DFT results

| Formula | Space group | Theory | Result | experiment |
|---|---|---|---|---|
| antiperovskite Ba3SnO | Pm-3m | r²SCAN | mean atomic volume 32.7 Å^3/atom | volume = 32.34 Å³/atom (diffraction) |
| Mn2SeS | R-3m | HSE | computed Eg (direct) 3.21 eV; theoretical density 4.84 g/cc | - |
| NaReO4 | I4_1/amd | HSE | computed electronic band gap 5.80 eV | - |
| Zr8H9 | Fm-3m | r²SCAN | theoretical density 5.73 g/cc; E_coh 4.34 eV atom⁻¹; Fermi-level density of states 0.547 per eV per atom | - |